Computed values

compound; space group; case; method; remark; formation enthalpy [eV/atom]; experimental value
ordered Ta0.5Nb0.5As0.25P0.75; Cm; -; PET-OMAD-S (machine-learned potential); -; -0.97; -
collapsed tetragonal Ca122; I4/mmm; -; DFT-PBEsol; -; -0.60; -
ordered Sn0.5Ge0.5O2; P-421m; -; PBE+D3(BJ); doubtful: it includes the strain energy of another functional's geometry; -1.72; -
Cl6 K1 Pt1 Rb1; F-43m; -; DFT-PBEsol; -; -1.29; -
AuSn2; I4/mmm; -; DFT (LDA); -; -0.09; AuSn2 (Pbca): formation enthalpy = -42.61 kJ/mol, or -0.1472 eV/atom (solution calorimetry)
ordered Mg0.2Cd0.8Se0.6Te0.4; R3m; -; MACE-MPA-0+D3(BJ) (machine-learned potential); -; -0.59; -
BN (boron nitride); Fmm2; 2D form, number of layers: 1; optB88-vdW; -; -1.36; -
Ga2Al3Sb5; Imm2; -; DFT (r2SCAN); -; -0.24; -
ordered Ta0.5Nb0.5As0.5P0.5; Imm2; -; DFT (r2SCAN); doubtful: it includes the strain energy of another functional's geometry; -0.89; -
Bi1 Ga1 Ru2; P21; -; PET-OMat-S (machine-learned potential); -; 0.21; -
Ag1 Cs2 F6 Ga1; Fm-3m; -; SevenNet-0 (machine-learned potential); -; -2.43; -
ordered MoSSe0.75Te0.25; Pm; -; DFT (r2SCAN); doubtful: it includes the strain energy of another functional's geometry; -0.79; -
ordered W0.5Mo0.5Te2; Pmn21; -; PBE+D3(BJ); -; -0.16; -
alpha-quartz silica; -; -; PBE+D3(BJ); doubtful: it includes the strain energy of another functional's geometry; -2.83; formation enthalpy = -911 kJ/mol (α quartz, 298.15 K)
Bi1 Sb1 Se2 Te1; P2/m; -; PET-OMat-S+D3(BJ) (machine-learned potential); -; -0.25; -
ordered Ge2Sn0.5Si0.5N4; P1; -; DFT-PBE; -; -0.02; -